Computed values

* Ga2AsSb [Cm, no. 8], -1.5% strain applied along the [100] axis: DFT (r2SCAN) lattice constant a 13.61 angstrom, b 4.183 angstrom, c 7.255 angstrom, calculated density 5.487 g/cm3, average distance from each atom to its closest neighbor 2.497 angstrom, d_min(Sb–first shell) 2.615 angstrom
* ZrS2 [P63mc, no. 186], -4.5% biaxial strain parallel to (0001): HSE06+D3 lattice constant a 3.498 angstrom, c 12.34 angstrom, calculated density 3.945 g/cm3, average distance from each atom to its closest neighbor 2.522 angstrom, d_min(S–first shell) 2.521 angstrom, longest S–X distance (X = first-shell neighbor) 2.522 angstrom; vs experiment: unstrained ZrS2 (phase not stated): density = 3.87 g/cm³ (hexagonal)
* In7N3Sb4 [R3], at 6 GPa: DFT (r2SCAN) lattice constant a 10.58 angstrom, c 9.912 angstrom, calculated density 6.906 g/cm3, average distance from each atom to its closest neighbor 2.362 angstrom, d_min(Sb–first shell) 2.717 angstrom, longest Sb–X distance (X = first-shell neighbor) 2.793 angstrom
* CaGe4O9 [C2], +0.5% biaxial strain in the (010) plane: DFT (r2SCAN) lattice constant a 7.244 angstrom, b 11.07 angstrom, c 4.739 angstrom, calculated density 4.621 g/cm3, average distance from each atom to its closest neighbor 1.804 angstrom, d_min(Ca–first shell) 2.385 angstrom; vs experiment: unstrained CaGe4O9 (hexagonal): density = 4.61 g/cm³
* half-Heusler LaPdBi: DFT (r2SCAN) lattice constant a 6.925 angstrom, calculated density 9.087 g/cm3, average distance from each atom to its closest neighbor 2.999 angstrom; vs experiment: a = 6.82 Å
* Ba2AuCu [P4/mmm]: DFT (r2SCAN) lattice constant a 3.967 angstrom, c 7.895 angstrom, calculated density 7.152 g/cm3, average distance from each atom to its closest neighbor 3.427 angstrom
* fluorite-type FeSi2, -1% biaxial strain parallel to (111): DFT (r2SCAN) lattice constant a 5.332 angstrom, calculated density 4.910 g/cm3, average distance from each atom to its closest neighbor 2.308 angstrom, d_min(Fe–first shell) 2.308 angstrom, longest Fe–X distance (X = first-shell neighbor) 2.314 angstrom, ε⊥ (normal to the (111) plane) 1.342 %; vs experiment: unstrained FeSi2 (Cmce): density = 4.75 g/cm³ (pycnometry); unstrained FeSi2 (γ, cubic CaF2 type, Fm-3m): a = 5.43 Å (metastable phase)
* In3Ga4SbAs6 [Cm, no. 8]: DFT (r2SCAN) lattice constant a 18.32 angstrom, b 4.179 angstrom, c 10.22 angstrom, calculated density 5.465 g/cm3, average distance from each atom to its closest neighbor 2.514 angstrom, lattice angle β of the conventional cell 111.9 °